Computed values

ordered Mg0.25Cd0.25Zn0.5O in Amm2, biaxial ε∥ = -1.2%, (001) plane / MACE-MPA-0+D3(BJ) (machine-learned potential) / strain energy per atom 1.940 meV atom⁻¹ / mean in-plane normal stress in the tension-positive convention -1.914 GPa
MgGeN2 in R3m / GW (G0W0@PBE) / calculated band-gap energy 1.34 eV; vs experimental value: MgGeN2 (Pna21): band gap = 4.28 eV (film, optical transmittance)